DFT results

According to WC, TiAgAl3 in P3m1 (under 20 GPa pressure) has a density of states within about 0.2 eV of the Fermi energy of 0.563 states/eV per atom.
At the AM05+SOC level, CsMoTeO6 in P312 shows a density of states within about 0.2 eV of the Fermi energy of 0.201 states/eV per atom.
According to DD-r2SCANH, Pb5Ge3O8 in I4mm has an optical absorption threshold at 10 per micron of 3.295 eV, a reflectance R at λ = 589 nm of 20.09 %, a real part of the complex refractive index at 589 nm of 2.625, an extinction coefficient k at 589 nm of 0.002, a real part of the complex refractive index at 193 nm of 2.083 and an extinction coefficient k at 193 nm of 1.729.
At the rSCAN level, Co4PdPt3 in P-6m2 shows a magnetization M of 1.16 μB per atom.
According to r2SCAN+D3(BJ)-ATM, C12H4Cl4S4 in P2_1/c (under 2 GPa pressure) has an atomic volume of 13.2 Å3/atom. Measurements on C12H4Cl4S4 (P21/c) at ambient pressure find a volume of 14.94 Å³/atom (123 K, diffraction).
According to GGA-PBEsol, Sn3SSeTe in Imm2 has a heat of formation of -0.37 eV per atom.
According to N12, CuHg2InS4 in Cm (-2.4% biaxial strain in the (100) plane) has a strain-induced change in total energy of 9.409 meV per atom and an average in-plane stress (tensile positive) of -2.530 GPa.
According to HSE, KBa2O6Cl in R-3m has a ρ of 5.283 g/cm^3, an average nearest-neighbour interatomic distance of 1.997 Å, a lattice constant a of 8.241 Å and an average distance from the Cl site to its 6 nearest neighbors of 1.662 Å.